DFT results

[MS2] TlCuS [P4/nmm, tetragonal] (remark: doubtful: it includes the strain energy of another functional's geometry): formation energy = -0.19 eV/atom [measured: formation enthalpy -88.31 kJ/mol (298 K, EMF of cells with a Cu+ solid electrolyte)]
[PBEsol] Lu2AlInO6 [P21/c, monoclinic]: formation energy = -2.95 eV/atom
[revTPSS] ZrWGe [P-62m, hexagonal] (remark: doubtful: it includes the strain energy of another functional's geometry): formation energy = -0.46 eV/atom
[HSE06] Sn3NO4F3 [R3, rhombohedral] (remark: doubtful: it includes the strain energy of another functional's geometry): formation energy = -1.28 eV/atom
[vdW-DF3-opt2] LaPt2Mg2 [P4/mmm, tetragonal]: formation energy = -0.85 eV/atom
[LDA] TaWS2Se2 [P3m1, trigonal] (remark: doubtful: it includes the strain energy of another functional's geometry): formation energy = -0.90 eV/atom
[PET-OMat-S (machine-learned potential)] SrZn2Y [Fm-3m]: formation energy = -0.21 eV/atom
[MACE-MPA-0 (machine-learned potential)] Ta4WRu [P4/mmm]: formation energy = -0.22 eV/atom
[HSE06] Si3GeS4Se4 [P1, triclinic]: formation energy = -0.54 eV/atom
[MACE-MPA-0+D3(BJ) (machine-learned potential)] Zn3In3As2PTe3 [Cm, monoclinic]: formation energy = -0.29 eV/atom
[SCAN] SnPbGe3Si3 [Pm]: formation energy = 0.21 eV/atom
[SG4] RbCaSbI6 [P312, trigonal]: formation energy = -1.13 eV/atom
[SCAN] CsKScBiTe4 [P2/m, monoclinic]: formation energy = -1.03 eV/atom
[HSE06] Cd3MgSSe3 [Pm, monoclinic]: formation energy = -0.92 eV/atom
[PBEsol] TiVAl6 [P4/mmm]: formation energy = -0.35 eV/atom
[PBEsol+D3(BJ)] ZnCdGa4O8 [F-43m, cubic] (remark: doubtful: it includes the strain energy of another functional's geometry): formation energy = -1.82 eV/atom
[rVV10] Ti2Au2Cu2InAl [P-4m2, tetragonal]: formation energy = -0.25 eV/atom
[PBEsol+D3(BJ)] Bi2OSe2 [C2/m, monoclinic] (remark: doubtful: it includes the strain energy of another functional's geometry): formation energy = -0.62 eV/atom
[N12] Sr2CN2Cl2 [C2/m]: formation energy = -1.53 eV/atom
[HSE06] In3AlSbPAs2 [Cm]: formation energy = -0.34 eV/atom
[PBEsol] BaCaGe4S10 [P1]: formation energy = -0.76 eV/atom
[SevenNet-0 (machine-learned potential)] La2Ag2Al [Immm, orthorhombic]: formation energy = -0.34 eV/atom
[r2SCAN+D3(BJ)] GeS2O8 [C2/m, monoclinic]: formation energy = -1.35 eV/atom
[r2SCAN+SOC] La2AuZnAg2 [Cm, monoclinic] (remark: doubtful: it includes the strain energy of another functional's geometry): formation energy = -0.51 eV/atom
[r2SCAN+rVV10] MgSnP2 [I-42d] (remark: doubtful: it includes the strain energy of another functional's geometry): formation energy = -0.40 eV/atom
[SevenNet-l3i5 (machine-learned potential)] Sn5S3Te2 [C2/m]: formation energy = -0.35 eV/atom
[OFR2] CaCo2GeP [I4mm, tetragonal] (remark: doubtful: it includes the strain energy of another functional's geometry): formation energy = -0.70 eV/atom
[HSE06] VPt2S3Se3 [P3m1, trigonal] (remark: doubtful: it includes the strain energy of another functional's geometry): formation energy = -0.55 eV/atom
[LDA] PbCdSn2Se4 [P2/m]: formation energy = -0.42 eV/atom
[PBEsol] Cu2Ga3 [P-3m1, trigonal]: formation energy = -0.07 eV/atom
[optB88-vdW] FeCo2Pt6Ni3 [C2/m, monoclinic] (remark: doubtful: it includes the strain energy of another functional's geometry): formation energy = -0.10 eV/atom
[r2SCAN] Ta6CN2 [P312, trigonal]: formation energy = -0.94 eV/atom